Compound & Space group & Case & Functional & Remark & Result & measured \\
\hline
AgIn$_5$Te$_8$ & P-42m & - & r2SCAN+rVV10 & - & computed min. direct gap 0.74 eV & AgIn5Te8 (alloy, I-42m): band gap = 0.99 eV (UV-vis absorption) \\
InAsTe & Pnma & - & r2SCAN+rVV10 & - & G-modulus 15 GPa; modulus of elasticity in tension 38 GPa & - \\
MnAl$_2$ & I4/mmm & - & DFT (PBEsol) & - & formation energy from the elements -0.2 eV atom⁻¹ & - \\
gallium sesquiselenide (Ga$_2$Se$_3$) & P6$_1$ & - & r2SCAN meta-GGA & - & formation energy from the elements -0.7 eV atom⁻¹ & Ga2Se3 (cubic, F-43m): formation enthalpy = -408.8 kJ/mol (298 K) \\
AgGe$_2$As$_3$ & Cc & - & HSE06 hybrid DFT & - & computed VBM–CBM gap 0.0 eV & - \\
LaBiTe & P4/nmm & (001) surface & r2SCAN meta-GGA & - & r2SCAN molecular adsorption energy of H$_2$O -0.78 eV & - \\
VAu$_7$(110) slab & Fm-3m & - & r2SCAN+rVV10 & - & surface energy γ 1.4 J m-2 & - \\
DyNi4In6 & P-6m2 & - & r2SCAN meta-GGA & 4f moments left out & magnetic moment per atom 0.0 Bohr magnetons per atom & - \\
Y$_3$Pd(110) slab & Pnma & - & r2SCAN meta-GGA & - & work function 3.4 eV & - \\
nickel(II) niobate (NiNb$_2$O$_6$) & C2/c & (110) face & r2SCAN+U+rVV10 & - & surface energy γ 0.6 J m-2 & - \\
ordered Ga$_{0.5}$Al$_{0.5}$N & P3m1 & - & a search for surface states (r2SCAN) & - & computed intrusion of empty surface bands into the bulk gap 0.51 eV; computed band gap narrowing due to occupied surface states 0.27 eV; computed total in-gap energy width of surface states 0.78 eV & - \\
Na$_6$MnTe$_4$(11-20) slab & P6$_3$mc & - & r2SCAN+rVV10 & - & surface energy γ 0.4 J m-2 & - \\
GaSiO$_3$ & P-31m & neutral Si vacancy (V$_{\mathrm{Si}}$) & r2SCAN meta-GGA & - & net magnetic moment of the vacancy supercell relative to the pristine supercell 3.95 Bohr magnetons & - \\
AgAlSiTe$_4$ & I-4 & - & a fit to the RPA's screening (on r2SCAN's bands) & - & range-separation parameter μ 1.17 Å⁻¹ & - \\
Sb$_2$Te$_2$S & R-3m & - & vdW-DF3-opt2 & - & ρ$_{calc}$ 5.95 g/cc; E$_{hull}$ (compound itself excluded from the hull) -7 meV/atom & - \\
ZrTi2O & Cmmm & (100) surface & r2SCAN+rVV10 & - & surface energy γ 2.2 J m-2 & - \\